{"formula": "α-BaCu2Se2", "xc": "BEEF-vdW", "volume per atom [Å3/atom]": 23, "experiment": "volume 21.78 Å³/atom (diffraction)"}
{"formula": "SrCuTeO6", "sg": "P-31c", "xc": "PBEsol+DMFT", "largest long-lived d-shell local moment in the paramagnetic state [Bohr magnetons]": 0.275, "max. instantaneous d moment [Bohr magnetons]": 0.985, "effective mass enhancement": 1.284}
{"formula": "Sr2HfTiO6", "sg": "P4mm", "xc": "PBEsol", "remark": "doubtful", "reciprocal of the direction-averaged inverse hole effective mass [mₑ]": 1.354}
{"formula": "NaLi3Au4Br8", "sg": "R-3m", "xc": "vdW-DF2", "volume per atom [Å3/atom]": 30}
{"formula": "NiCuIn2", "sg": "P-6m2", "xc": "BEEF-vdW", "remark": "doubtful", "Fermi velocity averaged over the Fermi surface [10⁵ m/s]": 5.661}
{"formula": "MAX-phase V2GaC", "case": "+0.5% uniaxial deformation along [1-100]", "xc": "PBEsol", "volume per atom [Å3/atom]": 12}
{"formula": "Ag2GeS2Te", "sg": "Imm2", "xc": "r2SCAN", "volume per atom [Å3/atom]": 25}
{"formula": "Sn3Sb2Se3Te3", "sg": "C2/m", "xc": "r2SCAN", "a-axis lattice constant [Å]": 13.68, "lattice parameter b [Å]": 6.037, "length of lattice vector c [Å]": 8.486, "ρ [g/cm³]": 6.125, "average nearest-neighbor distance [Å]": 2.945, "conventional-cell β [deg]": 109.3}
{"formula": "YAgCuGa", "sg": "F-43m", "xc": "r2SCAN", "remark": "without LO-TO splitting", "maximum zone-center phonon frequency (no LO-TO splitting) [cm^-1]": 188}
{"formula": "MnNi2Co", "sg": "I4/mmm", "xc": "RPA@PBEsol", "remark": "doubtful: it includes the strain energy of another functional's geometry", "formation energy from the elements [eV atom⁻¹]": 0.0}
{"formula": "C6H10Cl4N4Sn", "sg": "P-1", "case": "P = 4 GPa", "xc": "r2SCAN+D3(BJ)", "calculated minimum direct band gap [eV]": 1.597}
{"formula": "La4RhAg3", "sg": "Pmm2", "case": "under biaxial strain of -1.5% in the (100) plane", "xc": "r2SCAN+D3(BJ)", "calculated bandgap [eV]": 0.0}
{"formula": "Pd3Au2Ga2", "sg": "C2/m", "xc": "PBEsol+DMFT", "largest long-lived d-shell local moment in the paramagnetic state [Bohr magnetons]": 0.015, "max. instantaneous d moment [Bohr magnetons]": 0.696, "effective mass enhancement": 1.014}
{"formula": "MnFeGe2", "sg": "P4/mmm", "xc": "LDA", "electronic density of states near the Fermi level (within about 0.2 eV) [states/eV per atom]": 0.807, "Fermi velocity averaged over the Fermi surface [10⁵ m/s]": 2.940, "spin polarization ratio near the Fermi energy [%]": -28.35, "highest spin magnetic moment among all atomic sites [Bohr magnetons]": 0.603}
{"formula": "Ti3Ru2Fe", "sg": "P4/mmm", "case": "at 6 GPa", "xc": "rev-vdW-DF2", "electronic density of states near the Fermi level (within about 0.2 eV) [states/eV per atom]": 0.344}
{"formula": "SnZrBr6", "sg": "C2/m", "xc": "rev-vdW-DF2", "remark": "without LO-TO splitting", "maximum zone-center phonon frequency (no LO-TO splitting) [cm^-1]": 215}
{"formula": "Rb2NaTa3O9", "sg": "P-3m1", "xc": "r2SCAN", "remark": "doubtful", "reciprocal of the direction-averaged inverse hole effective mass [mₑ]": 1.518}
{"formula": "Zr2WRu3Si3", "sg": "Amm2", "case": "under biaxial strain of +1.5% in the (001) plane", "xc": "MACE-MPA-0 (machine-learned potential)", "volume per atom [Å3/atom]": 16}
{"formula": "h-ZrRuAs", "xc": "PET-OMat-S (machine-learned potential)", "formation energy from the elements [eV atom⁻¹]": -0.8}
{"formula": "PtNi", "sg": "R-3m", "case": "ferromagnetic (11-20) sheets with alternating magnetization", "xc": "PBEsol", "volume per atom [Å3/atom]": 13}
{"formula": "KScTe2", "sg": "P6_3/mmc", "xc": "PBEsol", "remark": "without LO-TO splitting", "maximum zone-center phonon frequency (no LO-TO splitting) [cm^-1]": 247}
{"formula": "HgBe3S3Te", "sg": "P3m1", "xc": "MACE-MPA-0 (machine-learned potential)", "volume per atom [Å3/atom]": 19}
{"formula": "Zr2TaNbGe2", "sg": "Immm", "xc": "PBEsol", "remark": "doubtful: the average over energy may be far from the value at the Fermi level itself, and can even change the other way", "electronic density of states near the Fermi level (within about 0.2 eV) [states/eV per atom]": 0.471}
{"formula": "Mg3BN3", "sg": "P4/mmm", "xc": "r2SCAN", "effective mass of electrons [mₑ]": 0.30}
{"formula": "cadmium germanium arsenide", "sg": "P-4m2", "xc": "HSE06", "remark": "doubtful: it includes the strain energy of another functional's geometry", "formation energy from the elements [eV atom⁻¹]": -0.1, "experiment": "CdGeAs2 (I-42d): formation enthalpy -64.8 kJ/mol"}
{"formula": "Cu4I3Cl", "sg": "P-43m", "case": "under biaxial strain of -0.5% in the (001) plane", "xc": "B3PW91", "remark": "doubtful: differences from other cells or methods may come from unequal k-meshes, smearings or other settings", "calculated minimum direct band gap [eV]": 2.604}
{"formula": "MoNi5", "sg": "P-62m", "case": "at 15 GPa", "xc": "LAK", "electronic density of states near the Fermi level (within about 0.2 eV) [states/eV per atom]": 1.033}
{"formula": "C10H10Br2N2", "sg": "P-1", "case": "at 4 GPa", "xc": "HISS", "remark": "doubtful", "reciprocal of the direction-averaged inverse hole effective mass [mₑ]": 1.988}
{"formula": "Nb4Co3Ni3Cu2", "sg": "Pm", "case": "under biaxial strain of +1.6% in the (001) plane", "xc": "PET-MAD-S 1.6 (machine-learned potential)", "volume per atom [Å3/atom]": 13}
{"formula": "B5PAs3Sb", "sg": "R3m", "case": "under biaxial strain of +2% in the (10-10) plane", "xc": "PBEsol", "remark": "doubtful: the gap is so narrow that the bands may be crossed or inverted", "calculated bandgap [eV]": 0.1}
{"formula": "fcc Fe", "sg": "Fm-3m", "case": "-1% uniaxial strain along [110]", "xc": "PBEsol", "volume per atom [Å3/atom]": 10, "experiment": "unstrained Fe (Fm-3m): volume 11.89 Å³/atom (diffraction)"}
{"formula": "Pb3NiN2O", "sg": "P4/mmm", "xc": "PBEsol+DMFT", "largest long-lived d-shell local moment in the paramagnetic state [Bohr magnetons]": 0.120, "max. instantaneous d moment [Bohr magnetons]": 0.977, "effective mass enhancement": 1.167}